Computed values

When unstrained Y2Ru2O7 (cubic pyrochlore, Fd-3m) is measured, the ordered moment is 1.36 μB (for Ru, neutron powder diffraction). r2SCAN meta-GGA predicts that yttrium ruthenate (space group Fd-3m, cubic) (uniaxial strain ε = -1% along [001]) has a DOS within ~0.4 eV of E<sub>F</sub> of 0.240 states/eV per atom, a DOS spin polarization near E<sub>F</sub> of -94.10 %, a largest atomic spin magnetic moment of 1.603 μ_B, a strain energy per atom of 1.029 meV atom⁻¹ and an applied uniaxial stress (σ > 0 for tension) of -2.522 GPa.
DFT-LDA gives PtMn<sub>3</sub>N (space group P-4m2, tetragonal) a DOS within ~0.4 eV of E<sub>F</sub> of 1.015 states/eV per atom, a Voigt–Reuss–Hill shear modulus of 125.1 GPa, a VRH Young's modulus of 305.7 GPa, a C<sub>11</sub> of 377.9 GPa, a C<sub>12</sub> of 76.17 GPa and a C<sub>13</sub> of 93.32 GPa.